Calculated properties

According to DFT-PBEsol, MgBePb2As4 (I-4) has an average volume per atom of 25.8 Å^3/atom.
At the LDA+SOC level, PbMgCs2S4 (I-42m, #121) shows an average volume per atom of 27.8 Å^3/atom.
According to DFT-PBEsol, ordered Zr2Se0.75S0.25 (Imm2, #44) has an average volume per atom of 20.8 Å^3/atom.
As measured, unstrained InVO4 (Cmcm) has a volume of 13.53 Å³/atom (diffraction). At the DFT (LDA) level, InVO4 (Cmcm) (-1.6% uniaxial strain along [100]) shows an average volume per atom of 13.2 Å^3/atom.
According to DFT-HSE06, In2ZnLa3 (P4/mmm, #123) ((001) plane strained biaxially by +0.75%) has an average volume per atom of 29.9 Å^3/atom.
According to DFT-PBEsol, PbTi4O9 (C2) has an average volume per atom of 13.5 Å^3/atom.
According to PET-OMat-S (machine-learned potential), Sn2Ge5C (Cmm2, #35) ((100) plane strained biaxially by -0.8%) has an average volume per atom of 23.0 Å^3/atom.
At the DFT-r2SCAN level, GaNiCoHf (Imm2, #44) (remark: doubtful: the cells may be in different spin or electronic states, so their differences needn't come from the stated change) shows an average volume per atom of 13.5 Å^3/atom.
According to DFT-r2SCAN, Pb2InO3F (P4/nmm) has an average volume per atom of 16.1 Å^3/atom.
According to MACE-MPA-0 (machine-learned potential), CsRbCdZrO4 (I-4) has an average volume per atom of 22.8 Å^3/atom.
According to DFT-HSE06, HgCd2S2Te (Imm2, #44) ((010) plane strained biaxially by -1.5%) has an average volume per atom of 28.1 Å^3/atom.
According to DFT-PBEsol, Cd3MgCa2Sb4 (Cm, #8) has an average volume per atom of 27.9 Å^3/atom.
According to optB88-vdW, In3Ni2RuMg3 (P-62m, #189) has an average volume per atom of 17.6 Å^3/atom.
According to MACE-MPA-0 (machine-learned potential), PbPtCd2Sr (I4mm, #107) has an average volume per atom of 26.7 Å^3/atom.
At the DFT-PBEsol level, AlB2P3 (P3m1, #156) shows an average volume per atom of 14.2 Å^3/atom.
At the MACE-MPA-0 (machine-learned potential) level, GeSi10C (P3m1, #156) ((0001) plane strained biaxially by -2%) shows an average volume per atom of 18.5 Å^3/atom.